[HSE06] triclinic AuAl3O6 (space group #2), external pressure of 2 GPa: computed minimum direct band gap = 3.415 eV, median photon energy hν for optical transitions = 9.535 eV
[MACE-MPA-0 (machine-learned potential)] monoclinic W5V2 (space group #12): bulk modulus K = 322 GPa
[MACE-MPA-0 (machine-learned potential)] FeCu3C6N6 (space group P-31m): volume per atom = 15.0 Å³ per atom
[RPA@r2SCAN] tetragonal MoHf2Cd (space group #123): formation energy from the elements = -0.09 eV/atom
[PBEsol] tetragonal ReRbCsO4 (space group #82): C44 = 1.75 GPa, Voigt-Reuss-Hill Poisson ratio ν_VRH = 0.417
[r2SCAN] hexagonal In3CuPt2La3 (space group #189): cell parameter a = 7.739 angstrom, unit-cell edge length c = 4.128 angstrom, crystal density = 9.422 g/cm³, mean nearest-neighbour (NN) spacing = 2.935 angstrom, shortest bond length from In to its first coordination sphere = 2.769 angstrom, distance from In to its farthest first-shell neighbor = 3.493 angstrom
[PBEsol] tetragonal Pt2Nb3 (space group #139): density of states N(E) averaged over approximately E_F ± 0.2 eV = 0.797 states/eV per atom, isotropic shear modulus μ (Hill approximation) = 69.52 GPa, Young's modulus (Voigt–Reuss–Hill average) = 188.8 GPa, C11 = 275.5 GPa, C12 = 217.5 GPa, C13 = 164.9 GPa
[HSE06] Pb3MoO6 (space group C2/m), on the lattice of Ca3MoO6: computed minimum direct band gap = 0.910 eV
[HISS] C30H20 (space group P-1) (remark: doubtful): electron effective mass = 4.94 mₑ
[PBEsol+DMFT] trigonal VTaSnS6 (space group #149): largest long-lived d-shell local moment in the paramagnetic state = 1.310 μ_B, largest unscreened (instantaneous) d-shell local moment = 2.101 μ_B, quasiparticle mass enhancement factor m*/m_b = 2.214
[LDA] hexagonal NiCu3 (space group #194): density of states N(E) averaged over approximately E_F ± 0.2 eV = 0.481 states/eV per atom
[PET-OMat-S (machine-learned potential)] WPt2SSe5 (space group P3m1) (remark: doubtful: it includes the strain energy of another functional's geometry): formation energy from the elements = -0.30 eV/atom
[HSE06+D3(BJ)] monoclinic C6N6O3 (space group #4), +0.75% (001) biaxial strain: computed minimum direct band gap = 3.935 eV
[r2SCAN] orthorhombic Sr2GeO4 (space group #70): electron effective mass = 0.40 mₑ
[PBEsol] hcp Ni (space group P63/mmc), -1.5% uniaxial strain along [0001]: density of states N(E) averaged over approximately E_F ± 0.2 eV = 2.024 states/eV per atom, ⟨v_F⟩ = 2.073 10⁵ m/s, spin polarization near the Fermi level = -83.30 %, largest local magnetic moment (spin contribution) = 0.632 μ_B, E(ε) − E(0) = 2.356 meV per atom, uniaxial stress (tension positive) = -4.627 GPa [expt.: unstrained Ni (Fm-3m): ordered moment 0.6 μB (for Ni, reduced to saturation at 0 K)]
[PBEsol] Au2Pb (space group Fd-3m), -0.5% biaxial strain in the (001) plane: E(ε) − E(0) = 0.441 meV per atom, average in-plane stress (σ_xx + σ_yy)/2 (tensile > 0) = -0.660 GPa
[HSE06] Ga2AlB2As5 (space group R3m): computed band gap = 0.84 eV
[PET-OMat-S (machine-learned potential)] TaV2Ni6Hg3 (space group Cmmm) (remark: without LO-TO splitting): highest phonon wavenumber at q = 0 (without LO–TO splitting) = 277 cm-1
[BEEF-vdW] orthorhombic MoMg2Se5 (space group #63), external pressure of 15 GPa (remark: doubtful): refractive index at a wavelength of 589 nm = 2.576
[r2SCAN] orthorhombic Au2O (space group #74): crystal density = 12.98 g/cm³
[vdW-DF3-opt2] hexagonal InB2N3 (space group #176): electron effective mass = 0.30 mₑ
[HSE06] orthorhombic PdLaSi2 (space group #63), +2.25% (001) biaxial strain: computed band gap = 0.00 eV
[vdW-DF-cx] tetragonal SnInAu2 (space group #123), lattice fixed to that of Au2AgSn: density of states N(E) averaged over approximately E_F ± 0.2 eV = 0.368 states/eV per atom
[PBEsol] Pb4CdS4Se (space group R3m): volume per atom = 25.0 Å³ per atom